At the LDA level, D1a WNi$_{4}$ (compare: elements) shows a volume in LDA of 10.96 Å³ per atom and a formation energy in LDA of -0.156 eV per atom. When it is measured, the volume is 11.67 Å³/atom (diffraction). At the LDA level, DyCu2In (Fm-3m) (compare: mixture) (remark: 4f levels left out) shows a volume in LDA of 16.67 Å³ per atom and a formation energy in LDA of -0.369 eV per atom. In experiments on DyCu2In (Fm-3m), the volume is 17.91 Å³/atom (diffraction). According to LDA, AlP (P42/mnm) (compare: structure) has a volume in LDA of 21.00 Å³ per atom and a formation energy in LDA of -0.529 eV per atom. When AlP (F-43m) is measured, the formation enthalpy is -160 kJ/mol, or -0.85 eV/atom. At the LDA level, LiMgGa$_{10}$O$_{16}$ (#20) (compare: mixture) shows a volume in LDA of 9.91 Å³ per atom and a formation energy in LDA of -2.238 eV per atom. According to LDA, Li$_{2}$NdAgBi (#129) (compare: mixture) (remark: 4f levels left out) has a volume in LDA of 20.45 Å³ per atom and a formation energy in LDA of -0.549 eV per atom.